DFT results

| Compound | Space group | experiment | Method | Calculated energy band gap [eV] |
|---|---|---|---|---|
| AcZrNbO6 | #14 | - | PBE0 | 5.68 |
| CaSnTe2 | #129 | - | DD-r²SCANH with spin-orbit coupling | 0.69 |
| Sn(NH3)IF | #1 | - | HSE06 hybrid DFT | 3.82 |
| ZnSiAs2 | #24 | ZnSiAs2 (I-42d): band gap 1.7 eV | HSE06 hybrid DFT | 1.62 |
| RhSiSe | #61 | - | DD-r²SCANH with spin-orbit coupling | 1.01 |
| YbCo2Al9 | #191 | - | r2SCAN meta-GGA | 0.00 |
| SrCa3Te4 | #221 | - | r2SCAN meta-GGA | 2.01 |
| HfGeS4 | C2/m | - | r2SCAN meta-GGA | 1.54 |
| Y2ThSi12O4 | #166 | - | r2SCAN meta-GGA | 0.93 |
| Li6BeO4 | #59 | - | HSE06 hybrid DFT | 7.04 |
| MgZn2As2 | #164 | - | HSE06 hybrid DFT | 0.69 |
| Lu2PtTe2 | #166 | - | HSE06 hybrid DFT | 0.00 |
| sulvanite-type Cu3TaTe4 | - | - | HSE06 hybrid DFT | 1.72 |
| MnGe2O5 | #62 | - | HSE06 hybrid DFT | 2.43 |
| Tl3Sc3Te2Se4 | #12 | - | HSE06 hybrid DFT | 1.02 |
| Ti2Ta3C4O | R-3m | - | r2SCAN meta-GGA | 0.00 |
| CsAlTe2 | #15 | - | HSE06 hybrid DFT | 2.87 |
| Fe3Rh2 | I4/mmm | - | r2SCAN meta-GGA | 0.00 |
| TiP2O7 | #14 | - | HSE06 hybrid DFT | 4.78 |
| OsAs2P2 | #14 | - | HSE06 hybrid DFT | 0.81 |
| MgCd2Sb2 | #164 | - | HSE06 hybrid DFT | 0.00 |
| Mg4Cu4InSn3 | #215 | - | r2SCAN meta-GGA | 0.00 |
| Zn(C2H3O2)2·2H2O | C2/c | - | HSE06 hybrid DFT | 7.00 |
| CaLaC4 | #123 | - | r2SCAN meta-GGA | 0.00 |